First-principles data

When Hf₂SnGeO₈ (Cmmm) is calculated with PBEsol, the speed of sound (shear waves, polycrystal) is 3.626 km/s and the θD^el is 532.1 K.
When PdPt4Ag4 (I4/mmm) is calculated with PBEsol, the speed of sound (shear waves, polycrystal) is 1.940 km/s and the θD^el is 260.7 K.
We ran PET-OMat-S (machine-learned potential) on Ti₆Zn₄AlCd (C2/m) and found that its speed of sound (shear waves, polycrystal) is 2.745 km/s and its θD^el is 361.3 K.
As measured, Te (P3121) has a Debye temperature of 153 K (low temperature limit). As measured, Te (P3221) has a transverse speed of sound of 1.41 km/s (polycrystal, 98% dense, ultrasonic pulse-echo). When tellurium (R3̄) is calculated with r2SCAN, the speed of sound (shear waves, polycrystal) is 1.340 km/s and the θD^el is 131.8 K.
We ran PBEsol on MnRu₄Ga₃ (R3̄m) (remark: not the ground state) and found that its speed of sound (shear waves, polycrystal) is 3.253 km/s and its θD^el is 458.0 K.
We ran PBEsol on Al4GaNAs4 (I-4) and found that its speed of sound (shear waves, polycrystal) is 3.349 km/s and its θD^el is 412.4 K.
We ran MACE-MPA-0 (machine-learned potential) on Ni6InSn5 (R32) and found that its speed of sound (shear waves, polycrystal) is 2.143 km/s and its θD^el is 274.5 K.
We ran PBEsol on Ag₂SnSTeSe (Cc) and found that its speed of sound (shear waves, polycrystal) is 1.507 km/s and its θD^el is 168.1 K.
When CsAg₂Cl₃ (Immm) is calculated with GAM, the speed of sound (shear waves, polycrystal) is 1.340 km/s and the θD^el is 143.0 K.
We ran HSEsol on HgGaAlSeTe3 (P1) and found that its speed of sound (shear waves, polycrystal) is 1.808 km/s and its θD^el is 192.7 K.
When Ba₂HfTiRh₂P₄ (C222) is calculated with SevenNet-l3i5 (machine-learned potential), the speed of sound (shear waves, polycrystal) is 2.049 km/s and the θD^el is 245.5 K.
We ran PET-MAD-S 1.6 (machine-learned potential) on BaSrMg₄In₂Ga₂ (Amm2) and found that its speed of sound (shear waves, polycrystal) is 2.283 km/s and its θD^el is 251.4 K.
We ran HSE06 on LaAgSb (P-6m2) and found that its speed of sound (shear waves, polycrystal) is 2.299 km/s and its θD^el is 252.9 K.
When MgCoMn3O8 (P63mc) is calculated with r2SCAN (remark: not the ground state), the speed of sound (shear waves, polycrystal) is 4.024 km/s and the θD^el is 618.9 K.
We ran PET-OMAD-S (machine-learned potential) on NaCu₂PSeS₃ (Cm) and found that its speed of sound (shear waves, polycrystal) is 2.266 km/s and its θD^el is 283.3 K.
We ran PBEsol on Mg₃CdO₄ (Pmm2) and found that its speed of sound (shear waves, polycrystal) is 3.286 km/s and its θD^el is 476.0 K.
When AlGa₅N₆ (R3) is calculated with r2SCAN, the speed of sound (shear waves, polycrystal) is 4.524 km/s and the θD^el is 667.8 K.
We ran PET-OMat-S (machine-learned potential) on Pt₆Si₃Ge (C2/m) and found that its speed of sound (shear waves, polycrystal) is 2.143 km/s and its θD^el is 287.2 K.
We ran PBEsol on Ni₅Au (P4/mmm) and found that its speed of sound (shear waves, polycrystal) is 2.580 km/s and its θD^el is 381.0 K.
We ran PBEsol on cadmium metaniobate (C2/m) and found that its speed of sound (shear waves, polycrystal) is 2.889 km/s and its θD^el is 407.2 K.
We ran PBEsol on TaNi2 (Immm) and found that its speed of sound (shear waves, polycrystal) is 2.562 km/s and its θD^el is 366.3 K.
We ran r2SCAN on silver metasilicate (P2₁/c) and found that its speed of sound (shear waves, polycrystal) is 1.582 km/s and its θD^el is 220.1 K.
When CaAg₂SiSe₂S₂ (C2) is calculated with PBEsol, the speed of sound (shear waves, polycrystal) is 1.528 km/s and the θD^el is 183.7 K.
When GaAlNAs (Pmn2₁) is calculated with r2SCAN, the speed of sound (shear waves, polycrystal) is 3.400 km/s and the θD^el is 446.1 K.